DFT-r2SCAN gives monoclinic InAl₃N₂As₂ in Cm, No. 8 a lowest zone-center optical phonon frequency (negative if imaginary) of 39.44 cm^-1.
DFT-r2SCAN predicts that MgTiO3 in Cmcm has a mass per unit volume of 4.135 g cm⁻³, an average nearest-neighbor distance ⟨dNN⟩ of 1.975 Å, a lattice constant a of 2.867 Å, a lattice constant b of 9.369 Å, a c-axis lattice parameter of 7.185 Å and a Ti-site bond length averaged over the 6 nearest neighbours of 1.963 Å. In the lab, MgTiO3 (geikielite, R-3) shows a density of 3.895 g/cm³.
BLYP predicts that orthorhombic InAsO₄ in Cmmm, No. 65 (remark: doubtful: the gap is so narrow that the bands may be inverted) has a conduction-band effective mass of 0.18 mₑ.
DFT-PBEsol predicts that orthorhombic intermetallic WRu in Cmmm, No. 65 has an atomic volume of 14.6 Å^3/atom.
DFT-HSE06 gives beta-MoB in Cmcm (-0.8% biaxial strain in the (001) plane) a lowest zone-center optical phonon frequency (negative if imaginary) of 216.6 cm^-1.
DFT-PBEsol gives rhombohedral NaYBi₂O₆ (sodium yttrium bismuth oxide) in R3, No. 146 a lowest zone-center optical phonon frequency (negative if imaginary) of 115.3 cm^-1.
r²SCAN0 gives tetragonal AlBP₂ in P4̄m2, No. 115 (-0.5% uniaxial deformation along [110]) a calculated min. direct gap of 2.343 eV.
MACE-MPA-0 (machine-learned potential) predicts that Ca5B3O9F in Cm (+1.5% uniaxial strain along [010]) has an atomic volume of 13.1 Å^3/atom. When unstrained Ca5B3O9F (Cm) is measured, the volume is 12.59 Å³/atom (diffraction).